Q: What does AM05 give for Ge<sub>2</sub>MoSi<sub>4</sub>W<sub>2</sub> (Cm, monoclinic) (-4.5% strain applied along the [010] axis)?
A: The density of states within about 0.2 eV of the Fermi energy is 0.199 states/eV per atom.

Task: estimate the r²SCAN result for Pb5ZrV4O15 (Pmm2).
Answer: net magnetic moment μ 0.0 μB/atom

Q: What does GGA-PBEsol give for orthorhombic BiNbO<sub>4</sub>?
A: The lattice parameter a is 5.693 Å, the cell parameter along the b axis is 11.66 Å, the cell length c is 4.992 Å, the calculated density is 7.334 g/cc, the nearest-neighbor distance averaged over all atoms is 1.950 Å and the shortest Bi–neighbor distance in the first coordination shell is 2.150 Å.
As measured, it has a = 5.683, b = 11.717, c = 4.985 Å (diffraction, on the paper's own axes). As measured, BiNbO4 (phase not stated) has a density of 7.297 g/cm³ (from XRD lattice parameters).

Task: estimate the SCAN result for CGe<sub>3</sub>Si<sub>4</sub> (P-43m, cubic) (+3% strain applied along the [111] axis).
Answer: density of states within about 0.2 eV of the Fermi energy 0.047 states/eV per atom

Q: What does GGA-PBEsol give for As<sub>2</sub>CdO<sub>6</sub> (P-31m, trigonal) (ε<sub>biax</sub> = +3% in the (0001) plane)?
A: The lowest q = 0 optical phonon frequency ν<sub>opt</sub> (minus sign if imaginary) is 120.7 cm-1, the mean high-frequency relative permittivity is 4.501 and the long-wavelength refractive index n<sub>∞</sub> averaged over polarisation directions is 2.122.

Task: estimate the HSE06@PBE result for Al<sub>4</sub>As<sub>3</sub>Sb (P-43m, cubic) (biaxially strained by +1.5% in the (001) plane, cell otherwise fixed).
Answer: theoretical energy band gap 1.3 eV

Q: What does PBE+rVV10L give for As<sub>4</sub>CHf<sub>4</sub> (I4/mmm, tetragonal) (remark: doubtful)?
A: The density of states within about 0.2 eV of the Fermi energy is 0.205 states/eV per atom.

Q: What does revTPSS give for CHfN<sub>5</sub>Nb<sub>5</sub> (P3m1, trigonal) (external pressure of 8 GPa)?
A: The density of states within about 0.4 eV of the Fermi energy is 0.391 states/eV per atom.